{"formula": "LaYOsMg", "sg": "F-43m, No. 216", "xc": "PET-MAD-S 1.6 (machine-learned potential)", "volume [Å³/atom]": 23.5}
{"formula": "Li2RhGa", "sg": "F-43m, No. 216", "xc": "LDA", "volume [Å³/atom]": 12.5, "measured": "volume = 13.72 Å³/atom (diffraction)"}